Simulation summary

GW (G0W0@PBEsol) gives monoclinic ordered Mg0.2Zn0.2Cd0.6S0.2Te0.8 (Cc) a theoretical band-gap energy of 1.49 eV.
PET-OMAD-S (machine-learned potential) predicts that HfW2TiO8 (Imm2) has an average volume per atom of 11.3 Å³/atom.
MACE-MPA-0 (machine-learned potential) predicts that a neutral Cu antisite on the Ca site (Cu_Ca) in orthorhombic Ca2CoCuN2 (Pmmm) (pure-element reservoirs, 24-atom supercell) has a formation energy E_f of 3.22 eV.
r2SCAN gives tetragonal Ca3PBrCl2 (P4/mmm) an isotropic aggregate VS of 3.305 km s⁻¹ and a θD^el of 362.2 K.
vdW-DF-cx gives a (100)-oriented film of Ti2MoAl3 (thickness ≈ 8 Å, indices referred to the ordered cell) an electronic DOS in a window of about ±0.2 eV centered on the Fermi energy of 0.614 states/eV per atom.
PBEsol predicts that a (010) slab of monoclinic YNiZn3 (P2_1/m) (6.0-Å-thick slab) has an electronic DOS in a window of about ±0.2 eV centered on the Fermi energy of 0.566 states/eV per atom.
PET-OMAD-S+D3(BJ) (machine-learned potential) predicts that orthorhombic ordered LaPSe0.25S0.75 (Pmn2_1) has a modulus of rigidity (Hill average) of 27.84 GPa, an E_Hill of 71.90 GPa, a maximum phonon frequency at Γ (simulation cell) of 409.7 1/cm, a formation energy referenced to the Pnma phases of LaPS and LaPSe of 1.441 meV atom⁻¹, a Poisson's ratio νH in the Hill approximation of 0.291 and a longitudinal acoustic velocity (polycrystalline average) of 4.206 km s⁻¹.
HSE06 gives Al substituting for Ni in RuCoNi2Si8 (Fmmm) (1 in 4) an electronic DOS in a window of about ±0.4 eV centered on the Fermi energy of 0.166 states/eV per atom.
HSE06+D3(BJ) predicts that substitutional S on the I site (S_I) (site 2 of 3) in orthorhombic ZrI2Cl (Amm2) (1 of 16 replaced) has a theoretical energy gap between occupied and unoccupied states of 0.000 eV.
PBEsol gives a (11-20) slab of trigonal SrCu2Se2 (P-3m1) (8.2-Å-thick slab) a conduction band minimum below the vacuum level of 2.82 eV.
r2SCAN predicts that a (010) slab of monoclinic Al2Cu (P2_1/m) (5.6-Å-thick slab) has a specific surface energy of 1.08 J/m².
mBEEF predicts that substitutional vanadium on the Cu site in 3R-LaCuO2 (1 of 8 replaced) (remark: doubtful: it includes the strain energy of another functional's geometry) has an energy of substitution of 0.17 eV.
LDA gives Cl substituting for O in La2BiO2 (I4/mmm) (1 in 10) an energy of substitution of 3.35 eV.
r2SCAN+D3(BJ)-ATM gives substitutional N on the O site (N_O) (next to 1 Bi) in orthorhombic KBa2BiO5 (Immm) (1 of 20 replaced) a net spin magnetic moment per cell of 1 μB and a largest atomic spin magnetic moment of 0.773 μB.
r2SCAN predicts that tetragonal Nb5Se4 (I4/m) has a lattice parameter along the a axis of 9.940 angstrom and a unit-cell edge length c of 3.454 angstrom. Experiment gives it a = 9.852 Å (298 K, powder X-ray diffraction).
SOGGA11 predicts that triclinic ordered AgAl0.5Ga0.5ClBr3 (P1) (remark: doubtful: it includes the strain energy of another functional's geometry) has a formation energy referenced to the P1 phases of AgGaClBr3 and AgAlClBr3 of 0.209 meV atom⁻¹.
PBEsol predicts that Pd substituting for Ca in Ca2Ta2O7 (Fd-3m) (1 in 8) has an energy of substitution of 7.32 eV.
GLLB-SC predicts that orthorhombic SrPb4Se5 (Immm) has a reciprocal of the direction-averaged inverse hole effective mass of 0.241 m₀.
r2SCAN predicts that a (001) slab of monoclinic IrPdSi2 (P2_1/m) (12.1-Å-thick slab) has a work function φ of 4.69 eV.
r2SCAN gives Pb substituting for V in 1T-VS2 (P-3m1) (1 in 9) an electronic DOS in a window of about ±0.4 eV centered on the Fermi energy of 0.445 states/eV per atom, a spin polarisation near the Fermi level of 72.93 %, a net spin magnetic moment per cell of 7.887 μB and a largest atomic spin magnetic moment of 1.358 μB.
PBEsol predicts that substitutional Zr on the vanadium site (Zr_V) (site 1 of 2) in tetragonal ordered Ta1.5Nb0.5VC3 (P4mm) (1 of 8 replaced) has an electronic DOS in a window of about ±0.4 eV centered on the Fermi energy of 0.396 states/eV per atom.
PBEsol predicts that the (100) surface of Ta3Nb2Fe (Cmmm) (9.0 Å film) has an electronic DOS in a window of about ±0.2 eV centered on the Fermi energy of 1.123 states/eV per atom, a spin polarisation near the Fermi level of 1.56 % and a largest atomic spin magnetic moment of 0.724 μB.
r2SCAN+SOC predicts that a (100) slab of tetragonal YNi4Sn6 (I-42m) (10.1-Å-thick slab) has a work function φ of 4.37 eV.
HSE06 predicts that Ir substituting for Mg in MgLa2GeO6 (R-3) (1 in 4) (remark: doubtful: it includes the strain energy of another functional's geometry) has an energy of substitution of 7.55 eV.